First-principles data

Compound & Symmetry & System & Method & Remark & Result & expt. \\
\hline
SnC & P6$_{3}$mc, #186 & - & PET-OMAD-S (machine-learned potential) & - & frequency of the lowest Γ-point optical mode (negative values denote imaginary frequencies) 49.70 cm^-1 & - \\
ZrTi$_{3}$O$_{8}$ & P2, #3 & - & DFT-r2SCAN & without LO-TO splitting & top zone-centre optical mode 809 cm^-1 & - \\
CoRuAl & F$\bar{4}$3m, #216 & - & SevenNet-0 (machine-learned potential) & - & formation energy from the elements 0.3 eV per atom & - \\
SnGe$_{5}$Se$_{2}$Te$_{4}$ & Cm, #8 & -2% axial strain in the [001] direction & DFT (LDA) & doubtful: the gap is so narrow that the bands may be inverted & hole effective mass (harmonic mean over directions) 0.059 m₀ & - \\
NaCd & Pmmn, #59 & -2.4% axial strain in the [100] direction & WC & - & electronic density of states near the Fermi level (within about 0.2 eV) 0.384 states/eV per atom; energy relative to the unstrained structure 2.421 meV atom⁻¹; uniaxial tensile stress (negative in compression) -1.046 GPa & - \\
ZrRuGe2Si2 & C2 & -2% uniaxial strain along [010] & DFT-PBE & - & energy relative to the unstrained structure 2.328 meV atom⁻¹; uniaxial tensile stress (negative in compression) -2.403 GPa & - \\
InGa2As2Sb & P3m1 & -1.2% uniaxial strain along [1-100] & MACE-MPA-0 (machine-learned potential) & - & cell volume per atom 28 Å³ per atom & - \\
Pb3Ag3AsP2 & P-6 & - & PET-OMAD-S (machine-learned potential) & - & compression modulus 71 GPa & - \\
TlGaSeTe & P$\bar{6}$m2, #187 & - & PBE+D3(BJ) & doubtful & arithmetic mean of the Voigt and Reuss shear moduli 13.51 GPa; Young's modulus E in the Hill approximation 34.63 GPa; stiffness matrix element C11 58.59 GPa; stiffness matrix element C12 18.23 GPa; stiffness matrix element C13 11.96 GPa; stiffness matrix element C33 41.48 GPa & - \\
Ba2LaAg3O7 & Pmmm & on the lattice of Ba2LaCu3O7 & vdW-DF2 & - & calculated energy band gap 0.0 eV & - \\
HfTi$_{3}$N$_{2}$ & Pmn2$_{1}$, #31 & (001)-plane biaxial strain: -1.2% & DFT-r2SCAN & - & cell volume per atom 13 Å³ per atom & - \\
W3ReS6Se2 & P3m1 & - & DFT-PBE & - & net spin moment 0.0 μB/atom & - \\
Nb & Im-3m & - & DFT-PBEsol & - & N(E$_{F}$) 1.456 states/eV per atom; mean magnitude of the group velocity on the Fermi surface 6.028 10⁵ m/s & - \\
HfZrO4 & Pc & at 16 GPa & DFT-PBEsol & doubtful & hole effective mass (harmonic mean over directions) 1.310 m₀ & - \\
PtNi3SiGe3 & Pm & +4.5% shear strain between [100] and [010] & PW91 & - & electronic density of states near the Fermi level (within about 0.2 eV) 0.353 states/eV per atom & - \\
Hf$_{3}$Zr & Pmm2, #25 & (010)-plane biaxial strain: -1.2% & WC & - & calculated energy band gap 0.0 eV & - \\
SnSSe & - & sheet, biaxial strain ε$_{∥}$ = +1.2% & DFT-r2SCAN & doubtful & conduction band minimum below the vacuum level 5.1 eV & - \\
CdRhGe3 & I4mm & - & PET-OMat-S (machine-learned potential) & - & arithmetic mean of the Voigt and Reuss shear moduli 14.58 GPa; Young's modulus E in the Hill approximation 41.19 GPa; stiffness matrix element C11 86.95 GPa; stiffness matrix element C12 72.35 GPa; stiffness matrix element C13 61.12 GPa; stiffness matrix element C33 154.7 GPa & - \\
RuIrGeSi & P2$_{1}$, #4 & - & BLYP & - & electronic density of states near the Fermi level (within about 0.2 eV) 0.811 states/eV per atom & - \\
PbSb & P4/mmm, #123 & - & PET-OMat-S (machine-learned potential) & - & cell volume per atom 32 Å³ per atom & - \\
CoNiGeSi & P2$_{1}$, #4 & - & WC & - & cell volume per atom 12 Å³ per atom & - \\
Mn$_{2}$B & I4/mcm, #140 & lattice fixed to that of Ni$_{2}$B & DFT-PBE & - & calculated energy band gap 0.0 eV & unstrained Mn2B (phase not stated): band gap 0 eV (a metal, no gap) \\
Ga$_{2}$Al$_{2}$SiO$_{8}$ & C2/m, #12 & - & MACE-MPA-0 (machine-learned potential) & - & formation energy from the elements -2.6 eV per atom & - \\
TiHfSe$_{4}$ & P$\bar{3}$m1, #164 & lattice fixed to that of TiPtSe$_{4}$ & rev-vdW-DF2 & doubtful & electronic density of states near the Fermi level (within about 0.2 eV) 0.215 states/eV per atom & - \\
L1₀-ordered AuAg & - & (100)-plane biaxial strain: +1%, cell clamped out of plane & SevenNet-l3i5 (machine-learned potential) & without LO-TO splitting & top zone-centre optical mode 141 cm^-1 & - \\
LiBiS$_{3}$ & R$\bar{3}$c, #167 & - & DFT-PBEsol & - & electronic density of states near the Fermi level (within about 0.2 eV) 0.735 states/eV per atom & - \\
fcc Ga & - & - & DFT (LDA) & - & electronic density of states near the Fermi level (within about 0.2 eV) 0.422 states/eV per atom & - \\
WZrS$_{3}$Se & P3m1, #156 & lattice fixed to that of WMoS$_{3}$Se & DFT (LDA) & - & electronic density of states near the Fermi level (within about 0.4 eV) 0.371 states/eV per atom & - \\
Mn$_{2}$SbPSe$_{6}$ & R3, #146 & (0001)-plane biaxial strain: +2.4% & DFT (LDA) & - & net spin moment 0.8 μB/atom & - \\
Rb2Cr2O7 & C2/c & -1.5% uniaxial strain along [010] & PET-OMat-S (machine-learned potential) & - & cell volume per atom 19 Å³ per atom & unstrained Rb2Cr2O7 (C2/c): volume 17.69 Å³/atom (diffraction) \\
Ta$_{2}$Nb$_{4}$AsP$_{5}$ & Imm2, #44 & - & DFT-PBEsol & - & lattice constant a 3.327 angstrom; lattice parameter b 3.342 angstrom; unit-cell parameter c 34.06 angstrom; theoretical density 8.448 g/cc; nearest-neighbor distance averaged over all atoms 2.521 angstrom; distance from niobium to the closest atom in its first coordination shell 2.507 angstrom & - \\
K2Te & Fm-3m & +1.8% shear strain between [001] and [110] & DFT-PBE & without LO-TO splitting & top zone-centre optical mode 107 cm^-1 & - \\